{"formula": "AuCl3", "sg": "P21/c", "case": "-0.5% biaxial strain in the (001) plane", "lab value": "unstrained AuCl3 (P21/c): volume = 26.81 Å³/atom (diffraction)", "xc": "r²SCAN+D3(BJ)", "average volume per atom [Å3/atom]": 25.8}
{"formula": "Mg2Mo4NiRh5", "sg": "#139", "case": "+2% biaxial strain in the (001) plane, other dimensions held", "xc": "GAM", "N(E) within ~0.4 eV of EF [states/eV per atom]": 0.790}
{"formula": "Y5AgSe8", "sg": "#82", "xc": "HSE06", "optical absorption threshold at 10 per micron [eV]": 2.981, "R(589 nm) [%]": 26.73, "index of refraction n for 589 nm light": 3.141, "k (589 nm)": 0.000, "index of refraction n for 193 nm light": 1.954, "k (193 nm)": 2.000}
{"formula": "Cs2InCl5", "sg": "P4/mmm", "case": "-1% uniaxial strain along [100]", "xc": "PET-OMat-S (machine-learned potential)", "average volume per atom [Å3/atom]": 37.9}
{"formula": "BaCaZr2O6", "sg": "P4/mmm", "xc": "GGA-PBEsol", "ΔEf [eV atom⁻¹]": -3.32}
{"formula": "Zn2Sn2SiO8", "sg": "C2/m", "xc": "r²SCAN", "remark": "doubtful", "reciprocal of the direction-averaged inverse hole effective mass [m0]": 3.436}
{"formula": "BaRu2SbP", "sg": "#107", "case": "on the lattice of BaRu2AsP", "xc": "r²SCAN", "N(E) within ~0.2 eV of EF [states/eV per atom]": 0.370, "GH [GPa]": 49.06, "aggregate Young's modulus Y (VRH) [GPa]": 127.9, "single-crystal elastic constant C11 [GPa]": 201.9, "single-crystal elastic constant C12 [GPa]": 111.2, "single-crystal elastic constant C13 [GPa]": 87.63}
{"formula": "1T-titanium disulfide", "lab value": "formation enthalpy = -407.1 kJ/mol (hexagonal, 298 K)", "xc": "PET-OMAD-S (machine-learned potential)", "remark": "doubtful: it includes the strain energy of another functional's geometry", "ΔEf [eV atom⁻¹]": -1.36}
{"formula": "rosiaite-type lead metaantimonate", "xc": "r²SCAN0", "calculated minimum direct band gap [eV]": 4.797}
{"formula": "Cs2TlCl5", "sg": "#107", "case": "+1.5% uniaxial strain along [110], other dimensions held", "xc": "LAK", "electron effective mass m* [m0]": 0.66}
{"formula": "NiTa2Ge2", "sg": "C2/m", "xc": "SevenNet-l3i5 (machine-learned potential)", "lowest zone-centre optic mode frequency (negative when imaginary) [1/cm]": 49.71}
{"formula": "Cu2GaScO4", "sg": "#164", "xc": "GGA-PBEsol", "single-crystal elastic constant C33 [GPa]": 440.7, "single-crystal elastic constant C44 [GPa]": 22.95, "polycrystalline Poisson's ratio ν (Hill average)": 0.353, "polycrystalline longitudinal sound velocity [km s⁻¹]": 6.401, "speed of sound (shear waves, polycrystal) [km s⁻¹]": 3.054, "Debye temperature ΘD from the average sound velocity [K]": 449.3}
{"formula": "FeRhCo2", "sg": "#123", "xc": "PET-OMat-S (machine-learned potential)", "ΔEf [eV atom⁻¹]": 0.03}
{"formula": "ZnSnO2", "sg": "#74", "xc": "HSE06+D3", "calculated minimum direct band gap [eV]": 2.627}
{"formula": "Zr2S3", "sg": "#12", "xc": "SCAN", "N(E) within ~0.2 eV of EF [states/eV per atom]": 0.465}
{"formula": "FeIn2", "sg": "#70", "xc": "MACE-MPA-0 (machine-learned potential)", "remark": "not the ground state", "average volume per atom [Å3/atom]": 19.8}